Calculations on MgHgSe2 (P-4m2) with GLLB-SC yield a calculated minimum direct band gap of 1.596 eV.

With PET-OMAD-S (machine-learned potential), we obtain for tetragonal hafnium(II) hydride a bulk elastic modulus of 155 GPa.

With DFT (PBEsol), we obtain for orthorhombic dicalcium silicide a density ρ of 2.256 g/cm^3, an avg. NN distance r$_{NN}$ of 2.997 Å, a cell length a of 7.457 Å, a lattice parameter b of 4.786 Å, a lattice parameter c of 8.931 Å and an average distance from the Ca site to its first coordination shell of 3.057 Å. In the lab, it shows a density of 2.12 g/cm³ (X-ray density) and a = 7.691, b = 4.817, c = 9.048 Å (powder, diffraction, on the paper's own axes).

With LDA (VWN), we obtain for intermetallic Y$_{3}$Ag$_{2}$Ir (No. 164) a calculated band gap of 0.0 eV.

Calculations on TaNbN (P4/nmm) with DFT (PBEsol) yield an electrical resistivity at 300 K of 26 uOhm cm.

With PET-OMat-S (machine-learned potential), we obtain for the indium gallium aluminum phosphide InGa$_{2}$AlP$_{4}$ (No. 121) an atomic volume of 22 Å3/atom.

With HSE06 hybrid DFT, we obtain for ordered Ge$_{0.25}$Si$_{0.75}$ (No. 156) (under biaxial strain of +1.6% in the (0001) plane) a calculated minimum direct band gap of 1.151 eV.

Calculations on D019 Ti3Ga (P63/mmc) with PET-OMAD-S (machine-learned potential) yield a bulk elastic modulus of 129 GPa.